{"compound": "BiNb3O9", "space_group": "P3c1", "method": "a learned potential, which relaxed it where DFT didn't", "volume, as a learned potential alone relaxes it [Å³ per atom]": 13.73, "formation energy, as a learned potential alone relaxes it [eV per atom]": -2.492, "energy above rivals, as a learned potential alone relaxes it [meV per atom]": 79}
{"compound": "SrNiPt4Sb3", "space_group": "Cmcm", "method": "r2SCAN meta-GGA", "volume [Å³ per atom]": 20.8}
{"compound": "Cs2NaLaH6", "space_group": "Fm-3m", "method": "DFT (PBE)", "bulk modulus [GPa]": 14}
{"compound": "pyrochlore Ho2V2O7", "method": "r²SCAN+U", "remark": "4f moments left out", "net moment [μB per atom]": 0.18}
{"compound": "TiCoB", "space_group": "Pmma", "method": "r2SCAN meta-GGA", "volume [Å³ per atom]": 10.3}
{"compound": "MnAsO4", "space_group": "I41md", "method": "r2SCAN meta-GGA", "net moment [μB per atom]": 0.66}
{"compound": "Sr2Fe3NiAs4", "space_group": "P-1", "method": "r2SCAN meta-GGA", "density [g/cm³]": 5.97, "energy above competing phases [meV/atom]": 8, "cohesive energy [eV/atom]": 4.03, "states at Fermi level [per eV per atom]": 0.30}
{"compound": "Li3PO2F4", "space_group": "Ama2", "system": "compare: mixture", "method": "DFT-LDA", "volume in LDA [Å³ per atom]": 11.36, "formation energy in LDA [eV per atom]": -2.852}
{"compound": "KCuAlF6", "space_group": "P-421m", "method": "r2SCAN meta-GGA", "largest atomic moment [μB]": 0.71, "magnetisation [T]": 0.00, "lead of parallel spins over the best other order [meV per magnetic atom]": -115}
{"compound": "Na5Mn4Fe2Sb6", "space_group": "P1", "method": "r2SCAN meta-GGA", "net moment [μB per atom]": 0.00}
{"compound": "LiMnPO4", "space_group": "P21/c", "method": "r²SCAN+U", "volume [Å³ per atom]": 12.6, "measured": "LiMnPO4 (Pnma): volume 10.81 Å³/atom (diffraction)"}
{"compound": "AuOCl", "space_group": "R-3", "method": "DFT (PBE)", "volume [Å³ per atom]": 20.3, "measured": "volume 18.98 Å³/atom (diffraction)"}
{"compound": "NiF3", "space_group": "R-3", "system": "element: Li", "method": "r²SCAN+U", "mean voltage of filling it with Li [V]": 5.85, "capacity on filling it with Li [mAh/g]": 219}
{"compound": "HgVO3", "space_group": "P-1", "method": "r²SCAN+rVV10", "energy of formation [eV per atom]": -1.87}
{"compound": "LaY3I6", "space_group": "Cm", "method": "HSE06 hybrid DFT", "calculated least direct gap [eV]": 1.02}
{"compound": "BaLa2I8", "space_group": "C2/m", "method": "HSE06 hybrid DFT", "calculated least direct gap [eV]": 3.35}
{"compound": "K2NaSbF6", "space_group": "Fm-3m", "method": "r2SCAN meta-GGA", "bulk modulus [GPa]": 40}
{"compound": "Cs3MnO3", "space_group": "P-1", "method": "r2SCAN meta-GGA", "largest atomic moment [μB]": 2.99, "magnetisation [T]": 0.00, "lead of parallel spins over the best other order [meV per magnetic atom]": -42}
{"compound": "Ta5VP2", "space_group": "C2", "method": "r2SCAN meta-GGA", "volume [Å³ per atom]": 15.8}
{"compound": "MoSCl", "space_group": "P21/m", "method": "r²SCAN+rVV10", "density [g/cm³]": 4.45, "energy above competing phases [meV/atom]": 243, "cohesive energy [eV/atom]": 4.36}
{"compound": "Hf2Rh", "space_group": "I4/mcm", "method": "r2SCAN meta-GGA", "energy of formation [eV per atom]": -0.59, "measured": "Hf2Rh (Fd-3m): formation enthalpy -201 kJ/mol (give or take 0.016)"}
{"compound": "BaFe2Se2S2", "space_group": "Cm", "method": "r²SCAN linear response", "magnon bandwidth by linear response [meV]": 245, "Curie-Weiss temperature by linear response [K]": -2281, "magnon speed by linear response [km/s]": 106.8}
{"compound": "Y2FeCo3", "space_group": "P63/mmc", "method": "DFT (PBEsol)", "energy of formation [eV per atom]": -0.15}
{"compound": "Li3NdBi2", "space_group": "P-3m1", "method": "r2SCAN meta-GGA", "density [g/cm³]": 6.80, "energy above competing phases [meV/atom]": -20, "states at Fermi level [per eV per atom]": 0.02}